DFT results

Calculations on MoWS4 [Pm] (biaxial ε_∥ = +0.5%, (001) plane) with HSE06@PBE yield a calculated energy band gap of 1.31 eV. Experimentally, unstrained MoWS4 (alloy, P63/mmc) has a band gap of 1.4 eV (photoluminescence at ambient conditions).
With PBE0@PBE, we obtain for MoW3Te8 [P-6m2] a calculated energy band gap of 1.79 eV.
With HSE06 hybrid DFT, we obtain for a freestanding sheet of Bi2PCl2I a calculated energy band gap of 1.90 eV.
With mBJ, we obtain for TiSe2O6 [P21/c] (biaxial ε_∥ = +0.8%, (001) plane) a calculated energy band gap of 3.39 eV.
With HSE06@PBE, we obtain for Ga6AlN7 [C2/m] (-0.5% biaxial strain in the (100) plane) a calculated energy band gap of 1.82 eV.
With PBE+SOC, we obtain for Ge5Si2C [P3m1] a calculated energy band gap of 0.00 eV.
With HSE06 hybrid DFT, we obtain for VNb2TaO10 [P-4] (biaxial ε_∥ = -3.6%, (001) plane) a calculated energy band gap of 3.75 eV.
Calculations on AlB3N3P [Imm2] (under an applied pressure of 4.5 GPa) with rev-vdW-DF2 yield a calculated energy band gap of 0.96 eV.
Calculations on Ir3Ru3MoTi [P4mm] (in the unit cell of TiMoRu3Ni3) with r2SCAN meta-GGA yield a calculated energy band gap of 0.00 eV.
With GW (G0W0@PBE), we obtain for cubic perovskite SnPbO3 [Pm-3m] a calculated energy band gap of 2.19 eV. Measurements on SnPbO3 (Fd-3m) find a band gap of 2.8 eV (powder, UV-vis diffuse reflectance).
With PBEsol+U, we obtain for Ti5ZrN4O6 [Cm] (biaxial ε_∥ = -1%, (001) plane) a calculated energy band gap of 2.15 eV.
With DFT-LDA, we obtain for TaTiSi2 [Cmmm] (-0.8% biaxial strain in the (010) plane) a calculated energy band gap of 0.00 eV.
With PBE+D3, we obtain for BiCu3S3 [R-3] (-0.8% biaxial strain in the (0001) plane) a calculated energy band gap of 0.73 eV. When unstrained BiCu3S3 (wittichenite, P212121) is measured, the band gap is 1.2 eV.
Calculations on SnCoLa2O6 [Fm-3m] with HSE06 hybrid DFT yield a calculated energy band gap of 0.00 eV.
With LAK, we obtain for C15 ZrV2 [Fd-3m] (+1.2% biaxial strain in the (001) plane) a calculated energy band gap of 0.00 eV. Measurements on unstrained ZrV2 (Fd-3m) find a band gap of 0 eV (a metal, no gap).
With r2SCAN meta-GGA, we obtain for SnPbCu2Se5 [P3m1] a calculated energy band gap of 0.00 eV.
With PBEsol0, we obtain for Al2TeSe [R3m] a calculated energy band gap of 2.10 eV.
Calculations on GaNaK2As2 [Ibam] with PBE0@PBE yield a calculated energy band gap of 2.29 eV.
With HSE06 hybrid DFT, we obtain for Cs2AgInI6 [Fm-3m] a calculated energy band gap of 0.20 eV.
With HSE06 hybrid DFT, we obtain for Al3B5N8 [Pm] a calculated energy band gap of 2.67 eV.
With PBE0@PBE, we obtain for Si2CGe [I-42d] a calculated energy band gap of 1.74 eV.
With DFT-LDA, we obtain for Sn3S2Se4 [R3] (under an applied pressure of 1.5 GPa) a calculated energy band gap of 0.25 eV.
Calculations on B2SbAs [P-4m2] with HSE06@PBE yield a calculated energy band gap of 1.38 eV.
With PBE+D3(BJ), we obtain for NbPt2S2Te4 [P3m1] (+1% biaxial strain in the (0001) plane) a calculated energy band gap of 0.00 eV.